With r2SCAN+rVV10, we obtain for inverse perovskite Sr3SbN a static dielectric constant of 27.3.
With r2SCAN, we obtain for LiCuAl (P3m1, No. 156) a V/N of 13.2 Å3/atom.
Calculations on Ti2MoRu (Fm-3m, No. 225) with r2SCAN yield a magnetic moment of 0.00 μ_B/atom.
With r2SCAN, we obtain for Li2Cd3SiAs4 (C2, No. 5) a theoretical Kane energy parameter of the lowest vertical band-to-band transition of 7.46 eV and a theoretical offset of the absorption edge above E_g of 0.15 eV.
With r2SCAN+rVV10, we obtain for Si7PH7 (P1) an electron DOS mass of 1.80 m₀, a minimum directional electron effective mass of 0.14 m₀, an effective electron mass m_n* in the direction of largest mass of 10.22 m₀, an energy of the next band above the CBM at the same k-point, relative to the CBM of 0.54 eV, a hole density-of-states effective mass of 0.94 m₀ and a smallest principal effective mass of holes of 0.16 m₀.
With r2SCAN, of the electrons alone, at long wavelengths, we obtain for norsethite BaMg(CO3)2 (R-3m, No. 166) a refractive index of 1.642 and a double refraction of 0.178. As measured, it has a refractive index of 1.694 (at 589 nm, in the basal plane, 298 K, immersion).
Calculations on NiRhAs (P4/nmm) with r2SCAN yield a room-temperature resistivity of 13.2 μΩ-cm.
With r2SCAN+rVV10, we obtain for RbB2F7 (Pc) (remark: without LO-TO splitting) a maximum zone-center phonon frequency (no LO-TO splitting) of 1304 1/cm.
With r2SCAN, we obtain for AuCrS4 (P2/m, No. 10) a V/N of 19.5 Å3/atom.
With r2SCAN, we obtain for SrAg5 (P6/mmm, No. 191) a maximum zone-center phonon frequency without the nonanalytic correction of 183 1/cm, a lowest optical phonon frequency of 49 1/cm and a frequency of Sr vibrating in phase with its periodic images of 87 1/cm.
With r2SCAN, we obtain for Ba2Mg2GeN4 (Ibam, No. 72) an E_f of -0.75 eV per atom.
Calculations on ScSeBr (Pmmn, No. 59) with r2SCAN+D4 yield an average electron effective mass of 1.51 m₀.